Calculated properties

Compound & Symmetry & Case & measured & Method & Remark & Result \\
\hline
rock-salt rubidium hydride & Fm$\bar{3}$m & - & band gap = 4.91 eV (powder, optical transmission) & GW (G₀W₀@PBE) & - & calculated smallest direct gap 5.122 eV \\
tetragonal Ti$_4$O$_5$ & I4/m & (001) plane strained biaxially by -2% & - & HSE12s & - & energy relative to the unstrained cell 13.89 meV/atom; mean in-plane stress, positive in tension -11.90 GPa \\
monoclinic Mg$_4$CdSnS$_6$ & P2/m & - & - & BLYP & - & volume 20.5 Å³/atom \\
orthorhombic FeCoNi$_3$ & Imm2 & - & - & PET-OMat-S (machine-learned potential) & - & bulk modulus 185 GPa \\
Cr3B2 & P4/mbm & - & - & PBEsol & - & energy of formation -0.48 eV/atom \\
rhombohedral PbZnSe$_2$ & R$\bar{3}$m & P = 1.5 GPa & - & LDA & - & volume 21.8 Å³/atom \\
trigonal Na$_2$MnF$_6$ & P$\bar{3}$1m & ↑↓↑↓ spin stacking of (11$\bar{2}$0) planes & - & HSE06 & - & net moment 0.00 μB/atom \\
tetragonal V$_5$CrRu$_4$ & P4/mmm & - & - & MACE-MPA-0 (machine-learned potential) & - & bulk modulus 237 GPa \\
rhombohedral KAg$_2$PCl$_6$ & R3 & - & - & r2SCAN & - & volume 27.7 Å³/atom \\
triclinic FeMn$_3$Pt$_3$ & P1 & - & - & PBEsol & - & calculated band gap 0.00 eV \\
triclinic Nb$_3$VO$_{10}$ & P1 & (001) plane strained biaxially by -0.8% & - & PBEsol & - & volume 11.4 Å³/atom \\
tetragonal yttrium disilicide & - & - & YSi2 (P6/mmm): volume = 17.53 Å³/atom (diffraction) & PBEsol & - & volume 18.7 Å³/atom \\
CoPd7 & Fm-3m & - & - & HSE12 & - & elastic constant C44 81.64 GPa; largest spin moment on one atom 2.634 μB; Poisson's ratio (Hill average) 0.340; longitudinal speed of sound in a polycrystal 4.692 km/s; transverse speed of sound in a polycrystal 2.313 km/s; elastic Debye temperature 315.0 K \\
Kr & P63/mmc & +1% uniaxial strain along [1-100] & unstrained Kr (solid, Fm-3m): electron mass = 0.5 m_e (from Wannier series of methyl iodide impurity, impurity absorption spectra) & HSE06+D3 & - & mean electron mass 0.53 m_e \\
cubic Ti$_6$RhPd & Pm$\bar{3}$ & keeping the V$_6$RhPd lattice & - & optB88-vdW & doubtful: the average over energy may be far from the value at the Fermi level itself, and can even change the other way & density of states within about 0.2 eV of the Fermi level 1.253 states/eV per atom \\
tetragonal FeNi$_2$Ga & P4/mmm & P = 7.5 GPa & - & r2SCAN & - & calculated band gap 0.00 eV \\